{"compound": "intermetallic MgYSn2", "space_group": "P4/mmm, #123", "method": "r2SCAN", "remark": "without LO-TO splitting", "highest phonon wavenumber at q = 0 (without LO–TO splitting) [cm^-1]": 208}
{"compound": "SrCa2NSb", "space_group": "P4/mmm, #123", "method": "HSE06", "remark": "without LO-TO splitting", "highest phonon wavenumber at q = 0 (without LO–TO splitting) [cm^-1]": 321}
{"compound": "AgCu2AsSe4", "space_group": "I-42m, #121", "method": "r2SCAN", "remark": "without LO-TO splitting", "highest phonon wavenumber at q = 0 (without LO–TO splitting) [cm^-1]": 239}
{"compound": "atokite (Pd3Sn)", "system": "biaxially strained by +3% in the (110) plane, cell otherwise fixed", "method": "vdW-DF3-opt1", "remark": "without LO-TO splitting", "highest phonon wavenumber at q = 0 (without LO–TO splitting) [cm^-1]": 193}
{"compound": "germanium disulfide", "space_group": "I-42d, #122", "method": "LDA", "remark": "doubtful: it relaxed to a cell whose proportions differ from the given one's by over 8%; without LO-TO splitting", "highest phonon wavenumber at q = 0 (without LO–TO splitting) [cm^-1]": 400}
{"compound": "otavite (cadmium carbonate)", "system": "at 1.5 gigapascals", "method": "PBEsol", "remark": "without LO-TO splitting", "highest phonon wavenumber at q = 0 (without LO–TO splitting) [cm^-1]": 1399, "measured": "CdCO3 (R-3c) at ambient pressure: highest zone-centre phonon = 1393 cm⁻¹ (powder, Raman at ambient conditions)"}
{"compound": "ordered Na0.5Li0.5S", "space_group": "P-6m2, #187", "method": "LDA", "remark": "doubtful: this method may have relaxed the cell to another structure than the given one; without LO-TO splitting", "highest phonon wavenumber at q = 0 (without LO–TO splitting) [cm^-1]": 433}
{"compound": "MoCu2Au2", "space_group": "P-3m1", "method": "PBEsol", "remark": "without LO-TO splitting", "highest phonon wavenumber at q = 0 (without LO–TO splitting) [cm^-1]": 244}
{"compound": "intermetallic ScPd2Al3", "space_group": "P6/mmm, #191", "method": "r2SCAN", "remark": "without LO-TO splitting", "highest phonon wavenumber at q = 0 (without LO–TO splitting) [cm^-1]": 506}
{"compound": "intermetallic HfCrAg", "space_group": "P4/nmm, #129", "system": "constrained to the HfNbAg lattice", "method": "HSE06", "remark": "without LO-TO splitting", "highest phonon wavenumber at q = 0 (without LO–TO splitting) [cm^-1]": 282}
{"compound": "AuS2Br", "space_group": "C2221", "method": "rev-vdW-DF2", "remark": "without LO-TO splitting", "highest phonon wavenumber at q = 0 (without LO–TO splitting) [cm^-1]": 604}
{"compound": "B4NAs3", "space_group": "Pmm2, #25", "method": "PET-OMat-S (machine-learned potential)", "remark": "without LO-TO splitting", "highest phonon wavenumber at q = 0 (without LO–TO splitting) [cm^-1]": 853}
{"compound": "intermetallic RhAg5", "space_group": "P4/mmm, #123", "method": "r2SCAN", "remark": "without LO-TO splitting", "highest phonon wavenumber at q = 0 (without LO–TO splitting) [cm^-1]": 188}
{"compound": "Cs4KCuO2S", "space_group": "P4/mmm, #123", "method": "PBEsol", "remark": "without LO-TO splitting", "highest phonon wavenumber at q = 0 (without LO–TO splitting) [cm^-1]": 624}
{"compound": "Ru2CoCu", "space_group": "R-3m", "method": "r2SCAN", "remark": "without LO-TO splitting", "highest phonon wavenumber at q = 0 (without LO–TO splitting) [cm^-1]": 278}
{"compound": "GaAl2P2Sb", "space_group": "I-4m2, #119", "method": "PBEsol+D3", "remark": "without LO-TO splitting", "highest phonon wavenumber at q = 0 (without LO–TO splitting) [cm^-1]": 419}
{"compound": "CuSiAsSe", "space_group": "R3m, #160", "method": "SevenNet-l3i5 (machine-learned potential)", "remark": "without LO-TO splitting", "highest phonon wavenumber at q = 0 (without LO–TO splitting) [cm^-1]": 351}
{"compound": "Ti2ZnN", "space_group": "P63/mmc", "system": "-1% biaxial strain in the (0001) plane", "method": "r2SCAN", "remark": "without LO-TO splitting", "highest phonon wavenumber at q = 0 (without LO–TO splitting) [cm^-1]": 626}
{"compound": "intermetallic Pt2NiGa", "space_group": "P4/mmm, #123", "system": "under +2.25% shear between [001] and [100]", "method": "PBEsol", "remark": "without LO-TO splitting", "highest phonon wavenumber at q = 0 (without LO–TO splitting) [cm^-1]": 238}
{"compound": "Cd4HgSeTe4", "space_group": "R3m, #160", "method": "Stillinger-Weber (force field)", "remark": "without LO-TO splitting", "highest phonon wavenumber at q = 0 (without LO–TO splitting) [cm^-1]": 234}
{"compound": "magnesium hafnium oxide (Mg2HfO4)", "space_group": "C2/m, #12", "method": "PBEsol", "remark": "without LO-TO splitting", "highest phonon wavenumber at q = 0 (without LO–TO splitting) [cm^-1]": 725}
{"compound": "vanadium monoselenide", "space_group": "P-6m2, #187", "method": "r2SCAN", "remark": "without LO-TO splitting", "highest phonon wavenumber at q = 0 (without LO–TO splitting) [cm^-1]": 303}
{"compound": "InAl3P2Sb2", "space_group": "Cmm2, #35", "method": "r2SCAN", "remark": "without LO-TO splitting", "highest phonon wavenumber at q = 0 (without LO–TO splitting) [cm^-1]": 375}
{"compound": "PtNiAl2", "space_group": "Fm-3m", "method": "PBEsol", "remark": "without LO-TO splitting", "highest phonon wavenumber at q = 0 (without LO–TO splitting) [cm^-1]": 320}
{"compound": "intermetallic TaW3Mo4", "space_group": "Pmmm, #47", "system": "constrained to the TaNb3Mo4 lattice", "method": "PET-OMat-S (machine-learned potential)", "remark": "without LO-TO splitting", "highest phonon wavenumber at q = 0 (without LO–TO splitting) [cm^-1]": 234}
{"compound": "zirconium ruthenium bromide (ZrRuBr6)", "space_group": "P31m, #157", "system": "constrained to the ZrRuI6 lattice", "method": "r2SCAN+rVV10", "remark": "without LO-TO splitting", "highest phonon wavenumber at q = 0 (without LO–TO splitting) [cm^-1]": 247}
{"compound": "lead tin sulfide (Pb3SnS4)", "space_group": "R-3m, #166", "system": "constrained to the Pb3SnSe4 lattice", "method": "PBEsol", "remark": "without LO-TO splitting", "highest phonon wavenumber at q = 0 (without LO–TO splitting) [cm^-1]": 207}
{"compound": "SrNiGeZn2", "space_group": "Cmcm, #63", "method": "MACE-MPA-0 (machine-learned potential)", "remark": "without LO-TO splitting", "highest phonon wavenumber at q = 0 (without LO–TO splitting) [cm^-1]": 219}
{"compound": "CaSnC4N4S4", "space_group": "C2, #5", "method": "r2SCAN", "remark": "without LO-TO splitting", "highest phonon wavenumber at q = 0 (without LO–TO splitting) [cm^-1]": 2127}
{"compound": "BaCdSn2Se4", "space_group": "C2/m", "method": "PET-OMat-S (machine-learned potential)", "remark": "without LO-TO splitting", "highest phonon wavenumber at q = 0 (without LO–TO splitting) [cm^-1]": 173}
{"compound": "intermetallic Ca2Cu2Sn", "space_group": "Cmmm, #65", "method": "r2SCAN", "remark": "doubtful: it relaxed to a cell whose proportions differ from the given one's by over 8%; without LO-TO splitting", "highest phonon wavenumber at q = 0 (without LO–TO splitting) [cm^-1]": 202}
{"compound": "intermetallic Ta2NbNi", "space_group": "P4/mmm, #123", "method": "vdW-DF3-opt1", "remark": "without LO-TO splitting", "highest phonon wavenumber at q = 0 (without LO–TO splitting) [cm^-1]": 233}